Computed values

- Pb2In2S3Po2 in P-3m1: MS0 density of states within about 0.2 eV of the Fermi level 0.187 states/eV per atom
- TaCu5Al4 in P4/mmm: PBEsol formation energy -0.16 eV/atom
- BeCdHgSe3 in P3m1: MACE-MPA-0 (machine-learned potential) bulk modulus 50 GPa
- HfZr6N7 in R-3m, at 6 GPa: PBEsol density of states within about 0.4 eV of the Fermi level 0.317 states/eV per atom
- arsenic dioxide in Pmna, at 4.5 GPa: HSE06+D3(BJ) density of states within about 0.4 eV of the Fermi level 0.008 states/eV per atom
- TaNi3 in Pm-3m: mBEEF volume 11.9 Å³/atom; vs experimental value: TaNi3 (Pmmn): volume = 12.22 Å³/atom (diffraction)
- Sc2Co3Sn2 in R3m, on the lattice of Ti2Co3Sn2: PBEsol density of states within about 0.2 eV of the Fermi level 0.665 states/eV per atom
- In3GaAl2N6 in Pm, ordered, space group Pm, 38% unlike pairs: r²SCAN energy relative to the Pm order with 50% unlike pairs -0.199 meV/atom
- LaAlSe2 in Cm, at 1.5 GPa: r2SCAN0 median energy of the optical transitions 5.263 eV
- PtIr2Ge4 in R-3m: PBEsol volume 16.8 Å³/atom
- lead metaantimonate in P-31m: HSE06+BSE refractive index at 589 nm with excitons 2.151; vs experimental value: refractive index = 2.092 (at 589 nm, in the basal plane, immersion in Cargille liquids)
- AgSnGe2Te4 in P2/m, -0.75% uniaxial strain along [010]: r²SCAN longest distance from Te to its first shell of neighbours 3.068 Å
- Mn2CuAu3 in Cmmm: PBEsol density of states within about 0.4 eV of the Fermi level 0.606 states/eV per atom, largest spin moment on one atom 3.789 μB
- C11H15CuCl2N2O2 in P1, on the lattice of C11H15AuCl2N2O2: HSE06+D3(BJ) calculated band gap 1.53 eV
- MgCdSe2 in R3m: PBEsol bulk modulus 50 GPa
- TiCo in Pm-3m, -3.6% uniaxial strain parallel to [111]: r²SCAN (remark: doubtful) net magnetic moment 0.45 μB/atom